DFT results

Within DFT (r2SCAN), K₄MgNp₃O₁₂ (Im3̄m) is found to have a volume per atom of 15 A^3/atom.
Ca₂NpS₄ (Pbam) was studied in DFT (r2SCAN), where its volume per atom equals 24 A^3/atom.
Within r2SCAN+rVV10, Hg₇P₄Br₆ (P2₁/c) is found to have a volume per atom of 26 A^3/atom.
Within r2SCAN+U, Co2Mn3Ti(PO4)6 (P1) is found to have a volume per atom of 12 A^3/atom.
Within DFT (r2SCAN), copper diphosphide (Pna2₁) is found to have a volume per atom of 18 A^3/atom. Experimentally, CuP2 (P21/c) has a volume of 16.14 Å³/atom (diffraction).
Within DFT (r2SCAN), La₁₀Si₃Sb₃ (P6̄2m) is found to have a volume per atom of 32 A^3/atom.
Within r2SCAN+U, CeCoF₆ (R3̄m) is found to have a volume per atom of 18 A^3/atom.
Within r2SCAN+rVV10, Ca₂InBi₆ (C2/m) is found to have a volume per atom of 31 A^3/atom.
Within DFT (r2SCAN), Ba3U2O4N3 (Immm) is found to have a volume per atom of 18 A^3/atom.
CdBe2Se3 (Fdd2) was studied in DFT (r2SCAN), where its volume per atom equals 20 A^3/atom.
CoPd5Pt6 (Immm) was studied in DFT (r2SCAN), where its volume per atom equals 15 A^3/atom.
Within r2SCAN+rVV10, Cs₂KCu₂Br₆ (C2/m) is found to have a volume per atom of 36 A^3/atom.
Ca₃Cu₉Al₂ (Immm) was studied in DFT (r2SCAN), where its volume per atom equals 17 A^3/atom.
Ni2RhAu (P4/mmm) was studied in DFT (r2SCAN), where its volume per atom equals 13 A^3/atom.
Within DFT (r2SCAN), blödite-type Na₂Zn(SO₄)₂·4H₂O is found to have a volume per atom of 10 A^3/atom. In the lab, it shows a volume of 9.85 Å³/atom (170 K, diffraction).
Within DFT (r2SCAN), Zr₆CN (P3̄1c) is found to have a volume per atom of 19 A^3/atom.
Within DFT (r2SCAN), kappa-phase Hf₉Mo₄Fe is found to have a volume per atom of 19 A^3/atom.
Within DFT (r2SCAN), La₅Cu₂Bi (I4/mcm) is found to have a volume per atom of 30 A^3/atom.
Within DFT (r2SCAN), TmSeF (Pnma) is found to have a volume per atom of 20 A^3/atom.
Tl₂Ce₂NpS₆ (C2/m) was studied in r2SCAN+rVV10, where its volume per atom equals 30 A^3/atom.
Within DFT (r2SCAN), KAg2Cd2F7 (Imm2) is found to have a volume per atom of 17 A^3/atom.
Within DFT (r2SCAN), B2 AuCd (Pm-3m) is found to have a volume per atom of 19 A^3/atom. As measured, it has a volume of 18.30 Å³/atom (diffraction).
Within r2SCAN+rVV10, Sr4P2Te (Fd-3m) is found to have a volume per atom of 39 A^3/atom.
ZnMnP₂O₇ (P1̄) was studied in r2SCAN+U, where its volume per atom equals 11 A^3/atom.
Within r2SCAN+rVV10, Cs₂Ce₂NpS₆ (C2/m) is found to have a volume per atom of 33 A^3/atom.
Pd₂AgBi (P4/mmm) was studied in DFT (r2SCAN), where its volume per atom equals 18 A^3/atom.
Mn₆AlSi (P4/mmm) was studied in DFT (r2SCAN), where its volume per atom equals 13 A^3/atom.
Zr₄InC₂S (P6̄m2) was studied in DFT (r2SCAN), where its volume per atom equals 17 A^3/atom.
Rh2Zr2O7 (Fd-3m) was studied in DFT (r2SCAN), where its volume per atom equals 11 A^3/atom.
Within DFT (r2SCAN), GdNiBC (P4/nmm) is found to have a volume per atom of 12 A^3/atom.
Within DFT (r2SCAN), Sc6Pb5 (Ibam) is found to have a volume per atom of 25 A^3/atom.
V₃W₆Mo₂ (C2/m) was studied in DFT (r2SCAN), where its volume per atom equals 15 A^3/atom.